Calculated properties

Experiment gives PdAg2O2 (Immm) a volume of 13.56 Å³/atom (diffraction).
Q: What does HSE06 give for PdAg2O2 (space group C2/m)?
A: The cell volume per atom is 13.8 Å3/atom.

Q: What does PET-MAD-S 1.6 (machine-learned potential) give for Ir_Al in L12 titanium trialuminide (space group Pm-3m) (site fraction 1/24)?
A: The substitution energy is -2.03 eV.

Q: What does TM give for SnCu2GeO6 (space group Pmm2)?
A: The average DOS within approximately ±0.4 eV of the Fermi level is 0.371 states/eV per atom.

Q: What does PBEsol give for S_C in TlHf2C MAX phase (doped with 25% sulfur)?
A: The average DOS within approximately ±0.4 eV of the Fermi level is 0.361 states/eV per atom.

Q: What does HISS give for the (001) surface of KScTi2O6 (space group C2/c) (11.7 Å film)?
A: The conduction band minimum below the vacuum level is 1.75 eV.

Task: estimate the LDA result for a sheet of CrPO5 (space group P4/n) (2 layers).
Answer: net magnetic moment μ 0.14 Bohr magnetons per atom

In experiments on VSe2 (P-3m1), the work function is 5 eV (film, 1 layer, 300 K, synchrotron photoemission).
Q: What does rVV10 give for a sheet of VSe2 (space group P63/mmc) (1 layer)?
A: The work function φ is 5.14 eV.

Task: estimate the HSE12 result for a two-dimensional structure of diindium pentatelluride(II) (N = 2 layers).
Answer: conduction band minimum below the vacuum level 3.94 eV

Task: estimate the optB88-vdW result for a neutral N interstitial in La2Ir4ZnGe3 (space group P-4m2) (30-atom cell).
Answer: average DOS within approximately ±0.4 eV of the Fermi level 0.495 states/eV per atom

Task: estimate the HISS+SOC result for the (010) surface of Be2ZnTe3 (space group Cc) (12.2 Å film).
Answer: conduction band minimum below the vacuum level 3.07 eV

Q: What does HSE06 give for AlAgS2O8 (space group C2/m)?
A: The mass density is 3.517 g cm⁻³, the average distance from each atom to its closest neighbor is 1.556 angstrom, the unit-cell edge length a is 8.045 angstrom, the b is 5.019 angstrom, the c is 7.662 angstrom and the cell angle beta (conventional cell) is 86.23 °.

Task: estimate the PBEsol result for the (010) surface of MnFeGe (space group Pmmn) (7.5 Å film).
Answer: surface energy γ 2.12 J/m2

Task: estimate the B3PW91 result for CsGeBiBr6 (space group P312).
Answer: calculated largest energy gap near the Fermi level 3.982 eV and calculated HOMO-LUMO gap 3.982 eV

Q: What does optB88-vdW give for As substituting for Se (site 4 of 5) in HfSn4Se10 (space group C2/m) (1 in 20) (remark: doubtful: it includes the strain energy of another functional's geometry)?
A: The substitution energy is 1.37 eV.

Q: What does LDA (VWN) give for AlCo2Mo (space group Fm-3m)?
A: The average DOS within approximately ±0.4 eV of the Fermi level is 1.187 states/eV per atom, the DOS spin polarization near EF is -14.52 % and the largest local spin magnetic moment μ_spin is 0.840 Bohr magnetons.

Q: What does PET-OMat-S (machine-learned potential) give for B_i^× in Pd7V5 (space group C2/m) (vanadium-rich, 36 atoms/cell)?
A: The energy of formation is 0.40 eV.

Task: estimate the r2SCAN result for the (010) face of copper germanate (CuGeO3) (space group P2_1/c) (thickness t = 13.5 Å).
Answer: valence band maximum below the vacuum level 6.95 eV

Task: estimate the HSEsol result for the (110) face of chalcopyrite zinc germanium nitride (thickness t = 8.0 Å).
Answer: conduction band minimum below the vacuum level 4.00 eV

Task: estimate the HISS result for nickel carbide (Ni3C) (space group P6_322).
Answer: average DOS within approximately ±0.2 eV of the Fermi level 0.350 states/eV per atom

Q: What does HSE06 give for the (100) face of AuY5Se4 (space group I4/m) (thickness t = 18.1 Å)?
A: The work function φ is 2.79 eV.

Q: What does r²SCAN+rVV10 give for Sc_W in wolframite-type nickel(II) tungstate (site fraction 1/4) (remark: not the ground state)?
A: The net spin magnetisation per cell is 5 Bohr magnetons and the largest local spin magnetic moment μ_spin is 1.604 Bohr magnetons.

Q: What does GAM give for VTi3O8 (space group Immm) (remark: doubtful: it includes the strain energy of another functional's geometry)?
A: The energy relative to the composition-weighted average of VO2 and TiO2 in their Pnnm forms is 25.74 meV/atom.

Q: What does bond-order (force field) give for the (010) surface of Cd3Se2Te (space group Imm2) (19.8 Å film)?
A: The surface energy γ is 0.71 J/m2.

Q: What does SG4 give for the (001) face of Sn2AuPd8 (space group Immm) (thickness t = 12.0 Å)?
A: The work function φ is 4.70 eV.

Q: What does LDA give for Pb_Ga (next to 2 N) in Ga3NAs2 (space group C222_1) (site fraction 1/12) (remark: doubtful: it includes the strain energy of another functional's geometry)?
A: The substitution energy is 1.87 eV.

Q: What does vdW-DF2 give for Si substituting for In in Y4InSnC2 (space group P-6m2) (1 in 4)?
A: The average DOS within approximately ±0.4 eV of the Fermi level is 0.469 states/eV per atom.

Q: What does r²SCAN+D3(BJ) give for a two-dimensional structure of arsenic (As) (space group P-3m1) (N = 4 layers)?
A: The average distance from each atom to its closest neighbor is 2.475 angstrom, the thickness between the outermost atoms is 15.22 angstrom and the avg. interlayer spacing is 4.617 angstrom.

Task: estimate the r2SCAN result for Al_Fe (site 2 of 3) in Ni7Pt4Fe5 (space group Pmmm) (doped with 20% aluminum).
Answer: unit-cell edge length a 3.668 angstrom, b 3.645 angstrom, c 14.85 angstrom, doped-site bond distance d_avg, averaged over the 12 nearest neighbours 2.629 angstrom and change in average atomic volume 0.335 %

Q: What does SG4 give for BiScSb2Se6 (space group Cm)?
A: The harmonic mean of the directional hole effective masses is 0.518 m0.

Q: What does HSE06 give for Nb_Ti in CoTiSi (space group P-62m) (site fraction 1/9) (remark: doubtful: the average over energy may be far from the value at the Fermi level itself, and can even change the other way)?
A: The average DOS within approximately ±0.4 eV of the Fermi level is 0.330 states/eV per atom.

Q: What does r²SCAN+D3(BJ) give for Br_i^× in VRbOBr4 (space group C2) (28 atoms/cell) (remark: doubtful: differences from other cells or methods may come from unequal k-meshes, smearings or other settings)?
A: The largest local spin magnetic moment μ_spin is 0.632 Bohr magnetons.

Q: What does HSE06 give for ZrHfGe2As2 (space group P4mm)?
A: The average DOS within approximately ±0.4 eV of the Fermi level is 0.262 states/eV per atom.